LiCrGe2O6 (C2/c), (010) surface, 8.5 Å film / hybrid DFT (HSE06) / calculated band gap 3.3 eV
alpha-V₂O₅ (Pmmn) / PBEsol+DMFT / calculated band gap 2.8 eV; vs experiment: band gap = 2.34 eV
Al6 Cu2 Ru1 W1(010) (Amm2), 6.4-Å-thick slab / HISS+SOC / calculated band gap 0.0 eV
Ge1 Ni1 Ru3 Si2 Zr2 (Amm2) / DFT (r2SCAN) / calculated band gap 0.0 eV
H4NI (P4/nmm) / HSE06+D3 / calculated band gap 4.8 eV
Ga2 In3 Sb5(100) (I4̄m2), 6.7-Å-thick slab / DFT (r2SCAN) / calculated band gap 0.2 eV
Ba1 Co1 F6 (R3̄m) / DFT (PBEsol) / calculated band gap 0.0 eV
Cu3 Ge1(100) (I4/mmm), 14.7-Å-thick slab / hybrid DFT (HSE06) / calculated band gap 0.0 eV
Cl2 H1 La1 (R3m), 2D sheet, 1L / HISS+SOC / calculated band gap 6.5 eV
As1 Na3 P1 Sb1 Sr3 (P6̄) / DFT (r2SCAN) / calculated band gap 1.3 eV
Ga2 Mg1 Sr1 Zn1 (I4̄m2) / hybrid DFT (HSE06) / calculated band gap 0.0 eV
TiTa2C2 (C2/c), (110) surface, 4.4 Å film / hybrid DFT (HSE06) / calculated band gap 0.0 eV
Al4 S1 Se5 (Cm) / hybrid DFT (HSE06) / calculated band gap 2.9 eV
α′-Ag3In (Pm-3m), (111) surface, 9.6 Å film / DFT (r2SCAN) / calculated band gap 0.0 eV
Co1 Fe1 Si2 Sr1 (I4̄m2) / hybrid DFT (HSE06) / calculated band gap 0.0 eV
Nb1 Rh1(001) (Pmma), 9.6-Å-thick slab / hybrid DFT (HSE06) / calculated band gap 0.0 eV; vs experiment: bulk Nb1 Rh1 (phase not stated): band gap = 0 eV (a metal, no gap)
Ta2N (P-31m), (11-20) surface, 10.5 Å film / hybrid DFT (HSE06) / calculated band gap 0.0 eV; vs experiment: bulk Ta2N (phase not stated): band gap = 0 eV (metallic, no gap)
Ga1 In1 Sb2 (P3m1) / r²SCAN+rVV10 / calculated band gap 0.0 eV; vs experiment: Ga0.5In0.5Sb (alloy, F-43m): band gap = 0.34 eV
Au1 Cu4 Sc5(110) (P4/mmm), 9.2-Å-thick slab / r²SCAN+D3(BJ) / calculated band gap 0.0 eV
S1 Se7 Sn2 Ti2 (Cm) / HISS / calculated band gap 0.0 eV
Al1 Ca1 Cu2 (R3m) / hybrid DFT (HSE06) / calculated band gap 0.0 eV
Au(0001) (R3̄m), 21.4-Å-thick slab / PBEsol+D3(BJ) / calculated band gap 0.0 eV; vs experiment: bulk Au (Fm-3m): band gap = 0 eV (a metal, no gap)
Ba1 Pt1 Si1 Sr1(112̄0) (R3m), 8.5-Å-thick slab / hybrid DFT (HSE06) / calculated band gap 0.0 eV
As1 Ca2 P1 Sn2 (P4mm) / hybrid DFT (HSE06) / calculated band gap 0.0 eV
Ge1 In5 S3 Se1 (Cm) / DFT (r2SCAN) / calculated band gap 0.0 eV
H1 Li2 P1 Sr1 (Cmcm) / DD-RSH-CAM / calculated band gap 2.4 eV
Au1 Ba2 I1 O2(112̄0) (R3̄m), 8.7-Å-thick slab / hybrid DFT (HSE06) / calculated band gap 3.3 eV
Mg1 Pt1 Rh1 Ti1 (P4̄2m) / DFT (r2SCAN) / calculated band gap 0.0 eV
Ca5 Mg1 S5 Te1 (Cm) / DFT (PBEsol) / calculated band gap 1.9 eV
Ir1 Ni1 Sc1 Ti1(110) (F4̄3m), 8.8-Å-thick slab / HISS+SOC / calculated band gap 0.0 eV
ZrSSe (P2/m), sheet, 2 layers / HISS / calculated band gap 1.6 eV; vs experiment: bulk ZrSSe (alloy, P-3m1): band gap = 1.32 eV (optical absorption)
Fe2 Ga1 Mn1(110) (Fm3̄m), 6.0-Å-thick slab / hybrid DFT (HSE06) (remark: not the ground state) / calculated band gap 0.0 eV